Q: What does r2SCAN give for L12 LuAl3 (space group Pm-3m)?
A: The bulk elastic modulus is 88 GPa.

Q: What does r²SCAN+rVV10 give for Ta2IrSe6 (space group C2/m)?
A: The bulk elastic modulus is 41 GPa.

Q: What does r2SCAN give for MgFeRh (space group P4/nmm)?
A: The bulk elastic modulus is 95 GPa.

Q: What does r2SCAN give for SrMg9Cu3 (space group C2/m)?
A: The bulk elastic modulus is 46 GPa.

Task: estimate the r²SCAN+rVV10 result for Pb6Se5 (space group C2/m).
Answer: bulk elastic modulus 42 GPa

Q: What does r²SCAN+rVV10 give for HgZn2Se3 (space group Cc)?
A: The bulk elastic modulus is 63 GPa.

Q: What does r²SCAN+rVV10 give for SrSc2Te4 (space group Pnma)?
A: The bulk elastic modulus is 49 GPa.

Q: What does r2SCAN give for TiVSi (space group I4/mmm)?
A: The bulk elastic modulus is 167 GPa.

Task: estimate the r2SCAN result for NaSr4B3N6 (space group Im-3m).
Answer: bulk elastic modulus 79 GPa

Q: What does r²SCAN+rVV10 give for AgCuHgSnSe4 (space group I-4)?
A: The bulk elastic modulus is 58 GPa.

Q: What does r²SCAN+U give for CsMn4O8 (space group C2/m)?
A: The bulk elastic modulus is 54 GPa.

Task: estimate the r2SCAN result for NiFe2Se4 (space group C2/m).
Answer: bulk elastic modulus 52 GPa

Q: What does r2SCAN give for Sc2AuSi2 (space group P4/mbm)?
A: The bulk elastic modulus is 118 GPa.

Q: What does r2SCAN give for Zr2CoAl3 (space group R-3m)?
A: The bulk elastic modulus is 125 GPa.

Q: What does r2SCAN give for La3Ni2RhPt6 (space group R-3m)?
A: The bulk elastic modulus is 163 GPa.

Q: What does r²SCAN+rVV10 give for NiAs-type scandium monotelluride?
A: The bulk elastic modulus is 70 GPa.

Task: estimate the r2SCAN result for Ta3PtN (space group Cmcm).
Answer: bulk elastic modulus 278 GPa

Task: estimate the r²SCAN+rVV10 result for Cu2ZnNiTe4 (space group I-42m).
Answer: bulk elastic modulus 58 GPa

Q: What does r²SCAN+rVV10 give for Rb3TeF (space group Pm-3m)?
A: The bulk elastic modulus is 22 GPa.

Q: What does r2SCAN give for elpasolite Cs2NaScF6 (space group Fm-3m)?
A: The bulk elastic modulus is 41 GPa.

Task: estimate the r2SCAN result for Ba2PdH2S10O34 (space group P-1).
Answer: bulk elastic modulus 27 GPa

Task: estimate the r2SCAN result for Ho2O3 (space group Ia-3).
Answer: bulk elastic modulus 159 GPa
When Ho2O3 (Ia-3) is measured, the bulk modulus is 134 GPa (293 K).

Q: What does r²SCAN+rVV10 give for Cd2Sn2SbP3 (space group C2)?
A: The bulk elastic modulus is 60 GPa.

Task: estimate the r2SCAN result for CaAgAs (space group Pnma).
Answer: bulk elastic modulus 66 GPa

Q: What does r2SCAN give for Ti6O11(OH)2 (space group C2/m)?
A: The bulk elastic modulus is 94 GPa.

Task: estimate the r2SCAN result for YbNiH3 (space group Pm-3m).
Answer: bulk elastic modulus 115 GPa

Q: What does r2SCAN give for BaB2O4 (barium borate) (space group Pbcn)?
A: The bulk elastic modulus is 66 GPa.
Experimentally, BaB2O4 (β, R3) has a bulk modulus of 60.6 GPa.

Q: What does r2SCAN give for WC-type tantalum mononitride?
A: The bulk elastic modulus is 361 GPa.
Experiment gives it a bulk modulus of 351 GPa (powder, in situ high-pressure X-ray diffraction).

Q: What does r2SCAN give for GdWB4 (space group Pbam)?
A: The bulk elastic modulus is 225 GPa.

Q: What does r²SCAN+rVV10 give for SnP2O6F2 (space group P-3)?
A: The bulk elastic modulus is 30 GPa.

Q: What does r2SCAN give for Sr3Ir4Zn4 (space group I-43m)?
A: The bulk elastic modulus is 93 GPa.

Task: estimate the r2SCAN result for Y2TiNbSi2 (space group P-4m2).
Answer: bulk elastic modulus 99 GPa